Formula	Symmetry	Case	Method	Remark	Result	experimental value
ZnInAsSe	R3m	+1% (0001) biaxial strain	DFT-HSE06	-	computed band-gap energy 0.97 eV	-
Ba$_2$HfS$_4$	I4/mmm	-	DFT-PBEsol	-	C$_{33}$ 121.7 GPa; C$_{44}$ 22.81 GPa; ν (Hill average) 0.282; polycrystalline longitudinal sound velocity 4.540 km/s; transverse sound velocity v$_t$ of the polycrystalline aggregate 2.502 km/s; θ$_D$ from the mean sound velocity 278.2 K	-
Cd6S5Se	P3m1	-	Stillinger-Weber (force field)	without LO-TO splitting	highest Γ-point phonon frequency 379 1/cm	-
CuIn$_2$	Fm$\bar{3}$m	-	DFT-PBEsol	without LO-TO splitting	highest Γ-point phonon frequency 159 1/cm	-
Y$_3$Ag$_2$	Cmmm	-	r²SCAN+SOC	-	computed band-gap energy 0.00 eV	-
Sc4HfTiIr6	C2/m	+0.5% biaxial strain in the (100) plane	DFT-r2SCAN	-	a-axis length 8.783 Å; unit-cell parameter b 6.847 Å; lattice parameter c 6.973 Å; density ρ 13.03 g/cm3; avg. NN distance r$_{NN}$ 2.747 Å; shortest Sc nearest-neighbour distance 2.757 Å	-
Nb$_3$Pd$_2$	I4/mmm	-	DFT-r2SCAN	-	a-axis length 2.794 Å; lattice parameter c 21.16 Å; density ρ 9.882 g/cm3; avg. NN distance r$_{NN}$ 2.794 Å	Nb0.6Pd0.4 (alloy, α-Mn type, I-43m): density = 10.2 g/cm³
SnPb5Si2	I-4	-	DFT-r2SCAN	-	volume 34.7 Å3/atom	-
LaTi$_2$NiPd	I4mm	-	DFT-r2SCAN	-	computed band-gap energy 0.00 eV	-
HfHgS2	R-3m	-	DFT-r2SCAN	doubtful: the gap is so narrow that the bands may be inverted	directionally averaged hole effective mass (harmonic mean) 0.712 m_e	-
YPb$_2$	P2$_1$/m	-	r²SCAN+SOC	doubtful	density of states within about 0.4 eV of the Fermi energy 0.519 states/eV per atom	-
TiWS$_2$Se$_2$	P$\bar{3}$m1	P = 6 GPa	r²SCAN+D3(BJ)	-	volume 17.7 Å3/atom	-
TaWCN	P$\bar{6}$m2	-	MS1	-	density of states within about 0.2 eV of the Fermi energy 0.162 states/eV per atom	-
ordered Sn$_{0.125}$Ge$_{0.75}$Si$_{0.125}$	I$\bar{4}$	-	DFT-PBEsol	-	volume 23.7 Å3/atom	-
ordered Sc$_{0.25}$Ga$_{0.5}$Al$_{0.25}$N	Amm2	-0.75% axial strain in the [100] direction	WC	-	volume 12.1 Å3/atom	-
KAlC2O6	R-3	-	DFT-HSE06	-	computed smallest direct gap 7.072 eV	-
caesium peroxide (CsO)	Cmce	-	DFT (LDA)	-	computed smallest direct gap 1.945 eV	-
InSbS$_3$	Cmc2$_1$	constrained to the InAsS$_3$ lattice	HSE06+D3(BJ)	-	computed band-gap energy 0.92 eV	-
TaWTiC$_3$	R3	-	DFT-HSE06	-	volume 10.8 Å3/atom	-
Ba$_2$MgAgAu$_4$Zn$_4$	C2/m	-	HISS	-	volume 22.8 Å3/atom	-
Au2AgZn	R-3m	-	DFT (LDA)	-	volume 15.8 Å3/atom	-
NaAg$_4$Cl$_5$	I4/mmm	+1.5% axial strain in the [001] direction	HISS+SOC	-	computed band-gap energy 3.28 eV	-
BaWAs$_3$	C2/m	-	DFT-r2SCAN	-	density ρ 6.245 g/cm3; avg. NN distance r$_{NN}$ 2.603 Å; a-axis length 17.09 Å; unit-cell parameter b 4.594 Å; lattice parameter c 7.477 Å; conventional unit-cell parameter β 98.38 degrees	-
Li$_5$PS	P4/mmm	-	DFT-HSE06	-	computed smallest direct gap 2.888 eV	-
Ag4OBrI	I4mm	-	DFT-r2SCAN	-	formation energy from the elements -0.29 eV per atom	-
ZrNiAl-type ScRuSi	-	-	DFT-r2SCAN	-	formation energy from the elements -0.98 eV per atom	-
AlB$_2$N$_2$P	I$\bar{4}$m2	-	DFT-r2SCAN	-	directionally averaged hole effective mass (harmonic mean) 0.393 m_e	-
Ti$_2$Se	P6$_3$/mmc	-2.4% (0001) biaxial strain	OFR2	-	volume 16.6 Å3/atom	unstrained Ti2Se (Pnnm): volume = 16.46 Å³/atom (diffraction)
Sc2Rh3In2	R-3m	-	PBEsol+DMFT	-	largest screened d-shell local moment in the paramagnetic phase 0.027 μ_B; largest instantaneous d-shell magnetic moment 1.177 μ_B; quasiparticle mass enhancement 1.040	-
ordered AgInSe$_{1.5}$Te$_{0.5}$	C2	-	DFT-r2SCAN	-	volume 29.5 Å3/atom	-
Sn$_3$S$_2$Se$_4$	P$\bar{3}$m1	+4.5% (0001) biaxial strain	HSE12s	-	computed smallest direct gap 1.218 eV	-
Ca$_2$PdRh	Fm$\bar{3}$m	constrained to the Ca$_2$PdAu lattice	DFT-PBEsol	doubtful	average electron speed at the Fermi level 6.536 10⁵ m/s	-